DFT results

- intermetallic PdCuIn4 [I422]: PBE DOS near E_F (about ±0.2 eV) 0.416 states/eV per atom
- yttrium monoaluminate [I4/mcm]: PBE calculated smallest valence-to-conduction band gap at the same k-point 3.726 eV
- tungsten bismuth iodide WBiI [P-6m2]: rev-vdW-DF2 ΔE_f 0.59 eV atom⁻¹
- magnesium cadmium oxide MgCd4O5 [P63mc]: SevenNet-l3i5 (machine-learned potential) B_0 99 GPa
- scandium iron germanide ScFeGe [P-62m]: LDA average volume per atom 14.3 A^3/atom
- zinc-blende indium mononitride, (001) in-plane biaxial strain of -1%: LDA min. optical phonon freq. at Γ (imag. as negative) 467.0 cm^-1
- barium magnesium zirconium oxide Ba4MgZr5O15 [Cmmm]: r2SCAN+rVV10 ΔE_f -3.49 eV atom⁻¹
- CoAsP [P21], (001) in-plane biaxial strain of -3.6%: PBE calculated smallest valence-to-conduction band gap at the same k-point 0.497 eV
- rock-salt VO [Fm-3m]: PBEsol (remark: not the ground state; doubtful; without LO-TO splitting) highest optical phonon frequency at Γ 243 cm^-1
- lithium silver iodide LiAg3I4 [C2/m]: GFN1-xTB (tight binding) calculated smallest valence-to-conduction band gap at the same k-point 1.948 eV
- Bi2CdS4 [I-42d]: PBE calculated smallest valence-to-conduction band gap at the same k-point 1.394 eV
- GeSi5 [I-4m2]: LAK (remark: doubtful: it includes the strain energy of another functional's geometry) ΔE_f 0.02 eV atom⁻¹
- zirconium tantalum hafnium nitride ZrTaHf2N4 [R-3m]: PBEsol DOS near E_F (about ±0.2 eV) 0.350 states/eV per atom
- barium tin titanium oxide Ba2SnTiO6 [R-3m], in the unit cell of Pb2SnTiO6: PBE (remark: doubtful) calculated energy gap 2.83 eV
- zirconium tungsten hafnium carbide ZrWHfC3 [P3m1]: revPBE (remark: doubtful: it includes the strain energy of another functional's geometry) ΔE_f -0.63 eV atom⁻¹
- intermetallic Ti2GaAl [Cmmm]: MACE-MPA-0 (machine-learned potential) B_0 124 GPa
- Pb2HfTiO6 [P4mm]: AM05 calculated energy gap 2.44 eV
- anhydrous calcium sulfate [Cmcm]: MACE-MPA-0 (machine-learned potential) average volume per atom 14.6 A^3/atom; vs experimental value: volume = 12.63 Å³/atom (diffraction)
- Ge2PBr, sheet, +2% biaxial strain in its plane: PBEsol min. optical phonon freq. at Γ (imag. as negative) 39.87 cm^-1
- VSeTe, sheet: PBE (remark: doubtful) ΔE_f -0.54 eV atom⁻¹
- GaS [R-3m], +2.4% biaxial strain in the (0001) plane: LDA (remark: without LO-TO splitting) highest optical phonon frequency at Γ 349 cm^-1; vs experimental value: GaS (3R rhombohedral R-3m): highest zone-centre phonon = 362 cm⁻¹ (film, Raman)
- indium yttrium aluminum nitride In2YAlN4 [P3m1]: HSE06@PBE calculated smallest valence-to-conduction band gap at the same k-point 1.780 eV
- tantalum niobium carbide Ta2NbC3 [I4/mmm]: PBEsol B_0 337 GPa
- Ta3NbO10 [Cm], +0.75% biaxial strain in the (100) plane: PBEsol maximum first-shell bond length around niobium 2.251 Å, lattice strain perpendicular to the (100) planes -0.675 %